| Compound | Space group | System | Theory | Remark | Highest zone-center phonon frequency [cm-1] | measured |
|---|---|---|---|---|---|---|
| Ge (germanium) | - | - | SevenNet-l3i5 (machine-learned potential) | without LO-TO splitting | 224 | highest zone-centre phonon 300.6 cm⁻¹ (diamond, Raman) |
| Sn₄GeSi₇ | Pm | - | PET-OMAD-S (machine-learned potential) | without LO-TO splitting | 471 | - |
| CdO (cadmium(II) oxide) | - | 2D form | DFT-LDA | without LO-TO splitting | 386 | - |
| BiSbTe₃ | R3m | -0.75% biaxial strain in the (0001) plane | CHGNet 0.3.0+D3(BJ) (machine-learned potential) | without LO-TO splitting | 136 | unstrained BiSbTe3 (alloy, R-3m): highest zone-centre phonon 155.5 cm⁻¹ (Raman) |